DFT results

Compound  Symmetry  Case  Functional  Remark  Result  observed
Bi2Po2Te  No. 164  -  r²SCAN+D4  -  volume 37.1 Å³/atom  -
Os2Rh intermetallic  No. 63  -  time-dependent LDA  -  main peak of electron energy loss by TDDFT 32.1 eV  -
lithium iron antimonide Li4FeSb2  No. 129  -  r2SCAN  -  computed band gap 0.64 eV  -
Heusler Pd2TiAl  No. 225  -  r²SCAN, for the best-conducting or the mean polarisation  above a zero of ε1 at 1.81 eV that is too damped to count  energy of the lowest plasmon for the best-conducting or the mean polarisation 13.04 eV  -
SrC5  Cmmm  -  r2SCAN  -  density 3.58 g/cm³; cohesive energy 6.67 eV/atom; states at Fermi level 0.228 per eV per atom  -
CsCd4As2I3  No. 115  -  r²SCAN+rVV10  -  formation energy -0.63 eV/atom  -
lead actinium thorium oxide PbAc2Th2O6  No. 139  -  PBEsol  -  density 9.58 g/cm³; states at Fermi level 0.09 per eV per atom  -
RbGeBrF3  No. 1  -  HSE06  -  computed least direct gap 4.48 eV  -
ordered In0.5Ga0.5S  No. 11  -  r²SCAN+rVV10  -  computed Kane energy of the transition across the least direct gap 2.46 eV; computed height of the onset of absorption above the band gap 0.21 eV  -
Ca3Pt  Cmcm  -  LDA  -  formation energy -0.63 eV/atom  -
Ti2Be  I4/mcm  -  r2SCAN  -  formation energy -0.08 eV/atom  -
ordered Ga0.5Al1.5O3  No. 146  temperature: 300  PET-OMAD, anharmonic (SCPH), on a structure that the potential relaxed and DFT didn't  -  lowest static frequency in the superlattice at 300 K by SCPH in a learned potential 120 cm⁻¹; static frequency of the softest mode that doubles the cell at 300 K by SCPH in a learned potential 155 cm⁻¹; static frequency of the lowest optical mode at Γ, if it's polar, at 300 K by SCPH in a learned potential 209 cm⁻¹; anharmonicity σ at 300 K by SCPH in a learned potential 0.20; vibrational free energy at 300 K by SCPH in a learned potential 70.1 meV per atom; temperature from which it is stable by SCPH in a learned potential 0.0 K  -
Tb3CuGeO7  No. 173  -  r²SCANh  4f moments left out  net magnetic moment 0.00 μB/atom  -
La2C2Cl  No. 152  -  r2SCAN  -  volume 20.9 Å³/atom  -
Mg2Cu  Fddd  -  r²SCAN+rVV10  -  share of sunlight that a flat surface absorbs 16 %; plasmonic quality −ε1/ε2 at 633 nm 2.30; reflectance at 633 nm 87 %  -
LaPO4  P21/c  temperature: 300  r2SCAN  -  lattice thermal conductivity in its best direction at 300 K by the Boltzmann equation in r2SCAN 4.10 W/(m K); mean lattice thermal conductivity with one isotope of each element at 300 K by the Boltzmann equation in r2SCAN 3.31 W/(m K); share of the heat-carrying phonons' scattering that is by four-phonon collisions at 300 K by the Boltzmann equation in r2SCAN 7 %; free path beyond which half of the heat is carried at 300 K by the Boltzmann equation in r2SCAN 19.7 nm  -
bismuth palladium telluride BiPd2Te3  No. 156  -  r²SCAN+rVV10, from the Fermi surface  -  mean plasma frequency 4.77 eV  -
TcBe3  P63/mmc  -  r2SCAN  -  density 5.44 g/cm³; energy above competing phases 127 meV/atom; cohesive energy 4.62 eV/atom; states at Fermi level 0.38 per eV per atom  -
LaGa2Al2 intermetallic  No. 139  -  r²SCAN+rVV10  -  volume 20.1 Å³/atom  -
RbBS4  No. 15  -  r²SCAN+rVV10  -  net magnetic moment 0.00 μB/atom  -
BiSbS2I2  Pmc21  -  r²SCAN+rVV10  -  volume 30.5 Å³/atom  -
ScRu3C  Pm-3m  -  r2SCAN  -  share of sunlight that a flat surface absorbs 49 %; plasmonic quality −ε1/ε2 at 633 nm 0.00; reflectance at 633 nm 45 %; transmittance of daylight through a film 10 nm thick 20 %; contrast of the reflectance between polarisations at 633 nm 0 points; mean ε2 of the transitions between bands from 800 to 2500 nm 20.9  -
TaO(AsO4)  No. 85  -  r²SCAN, of the electrons alone, at long wavelengths  -  refractive index 2.004; birefringence 0.028  -
potassium aluminum arsenide K3Al2As3  No. 11  -  r²SCAN+rVV10  -  volume 27.2 Å³/atom  volume 27.73 Å³/atom (293 K, diffraction)